DFT results

We ran HSE03 on cubic ZrPtNi4 in F-43m, #216 (at 5 GPa) and found that its average DOS within approximately ±0.2 eV of the Fermi level is 0.618 states/eV per atom. We ran r2SCAN on kesterite-type Cu2ZnSnS4 (-2.4% equibiaxial strain in (001)) and found that its lowest zone-centre optic mode frequency (negative when imaginary) is 77.73 cm⁻¹, its mean phonon thermal conductivity κ_ph at a temperature of 300 K is 11.10 W/m·K, its κ_L (⊥ c, 300 K) is 10.71 W/m·K, its c-axis κ_lat at 300 K is 11.87 W/m·K and its isotropic average of the lattice thermal conductivity tensor at 300 K in the absence of isotopic disorder is 11.27 W/m·K. Experimentally, unstrained Cu2ZnSnS4 (I-4) has a thermal conductivity of 5.1 W/(m K) (single crystal, 295 K, 3-omega method) and a thermal conductivity of 4.72 W/(m K) (300 K). We ran PBEsol on orthorhombic La2Co4SbAs3 in Amm2, #38 and found that its computed band gap is 0.00 eV. When trigonal Cd3Zn3S4Te2 in P3m1, #156 is calculated with r2SCAN (remark: without LO-TO splitting), the highest optical phonon frequency at Γ is 327 cm⁻¹. We ran HSE06 on tetragonal AlTaO4 in I41/a, #88 and found that its computed min. direct gap is 5.333 eV. We ran LDA (VWN) on Rh3Zn in P4/mmm (remark: doubtful) and found that its mean carrier speed at the Fermi energy is 3.060 10⁵ m/s. When monoclinic CsKPb2O3 in C2, #5 is calculated with r2SCAN, the enthalpy of formation is -1.39 eV/atom. We ran r2SCAN on tetragonal LaRu2GeP in I4mm, #107 (with the lattice vectors of SrRu2GeP) and found that its computed band gap is 0.00 eV. When orthorhombic ScGa2AlN4 in Pmm2, #25 (+2% [100] uniaxial strain) is calculated with r2SCAN, the total energy per atom referenced to zero strain is 3.561 meV atom⁻¹ and the applied uniaxial stress (σ > 0 for tension) is 4.864 GPa. When ScRuCo2C in P4/mmm (+1% biaxial strain in the (001) plane) is calculated with HSE06, the computed band gap is 0.00 eV. When hexagonal Ca2Zn2Sb2O in P63/mmc, #194 is calculated with PBEsol, the bulk modulus is 59 GPa. When cubic CaLa2Se4 in Fd-3m, #227 is calculated with PET-MAD-S 1.6 (machine-learned potential), the VRH shear modulus G is 5.41 GPa, the Hill Young's modulus E_H is 15.58 GPa, the elastic stiffness coefficient c11 is 44.46 GPa, the elastic stiffness coefficient c12 is 41.78 GPa, the elastic stiffness coefficient c44 is 12.35 GPa and the ν_H is 0.439.